Crystal & Space group & System & Functional & Remark & Result & experimental value \\
\hline
orthorhombic iodine & - & - & vdW-DF3-opt2 & - & cell volume per atom 39 Å³ per atom & volume 41.15 Å³/atom (100 K, diffraction) \\
olivine-type Cd2GeO4 & Pnma & on the r2SCAN structure & G0W0 from r²SCAN & - & calculated band-gap energy 3.3 eV & band gap 3.15 eV (indirect) \\
TiFe & Pm$\bar{3}$m, No. 221 & - & optB86b-vdW & - & isotropic modulus of rigidity 101 GPa; polycrystalline elastic modulus E 259 GPa; orientation-averaged Poisson's ratio 0.287; c$_{11}$ 403 GPa; c$_{12}$ 103 GPa; c$_{13}$ 103 GPa & C11 310 GPa (B2 (CsCl type), ultrasonic resonance and velocity), C12 86 GPa (B2 (CsCl type), ultrasonic resonance and velocity) \\
α′-gallium(III) sulfide & Cc, No. 9 & - & BLYP & - & cell parameter a 11.762 Å; cell parameter along the b axis 6.712 Å; unit cell dimension c 7.281 Å; lattice angle β 121.23 deg & a = 11.121, b = 6.409, c = 7.012 Å (powder, synchrotron X-ray diffraction, on the paper's own axes) \\
molybdenum tribromide & Pmmn, No. 59 & - & RPBE & it relaxed far from the starting structure & calculated band-gap energy 1.6 eV & - \\
TiCoSn & F-43m & - & BLYP & - & enthalpy of formation -0.3 eV atom⁻¹ & - \\
orthorhombic samarium aluminate & - & - & HSE06 hybrid DFT & - & cell parameter a 5.299 Å; cell parameter along the b axis 7.460 Å; unit cell dimension c 5.271 Å & a = 5.29, b = 7.474, c = 5.291 Å (diffraction, on the paper's own axes) \\
γ-silicon nitride & Fd$\bar{3}$m, No. 227 & - & PBE+D3 & - & cell volume per atom 8 Å³ per atom & Si3N4 (P63/m): volume 10.40 Å³/atom (295 K, diffraction) \\